PBE run on CoAl₇ (P6̄m2) finished: average volume per atom = 15 Å³ per atom
PBE run on Au (Fm-3m) finished: bulk modulus = 140 GPa [measured: bulk modulus 167 GPa (fcc, commercial purity)]
AM05 run on ordered Hf₀.₂₅Ti₀.₇₅O₂ (Immm), +2.25% biaxial strain in the (001) plane finished: calculated band gap = 1.8 eV
PBE run on altaite (PbTe) finished: Voigt-Reuss-Hill Poisson ratio ν_VRH = 0.242, v_L (polycrystal) = 2.997 km s⁻¹, v_t (polycrystal) = 1.749 km s⁻¹, θ_D^el = 175.8 K [measured: Poisson's ratio 0.26, longitudinal speed of sound 2900 m/s, or 2.9 km/s (NaCl type), transverse speed of sound 1600 m/s (NaCl type), Debye temperature 129 K (from fit of thermal expansion V(T), neutron powder diffraction)]
PET-MAD-S 1.6 (machine-learned potential) run on ordered PtGe₀.₃₇₅Si₀.₆₂₅ (Pm), +1.5% shear strain between [010] and [100] finished: strain-induced change in total energy = -0.321 meV atom⁻¹, τ_shear = 0.577 GPa
PBE run on SmV₂Fe₁₀ (Immm) finished: lattice constant a = 4.676 Å, lattice parameter b = 8.477 Å, unit cell dimension c = 8.549 Å
PET-OMat-S+D3(BJ) (machine-learned potential) run on wurtzite ZnTe (P63mc), -3% uniaxial strain along [0001] (remark: without LO-TO splitting) finished: highest Γ-point phonon frequency = 195 cm-1 [measured: unstrained ZnTe (zinc blende, F-43m): highest zone-centre phonon 177 cm⁻¹ (single crystal, 300 K, off-resonance Raman)]
MACE-MPA-0 (machine-learned potential) run on delafossite CuTaN₂, -1.2% biaxial strain in the (0001) plane finished: average volume per atom = 13 Å³ per atom [measured: unstrained CuTaN2 (R-3m): volume 12.38 Å³/atom (293 K, diffraction)]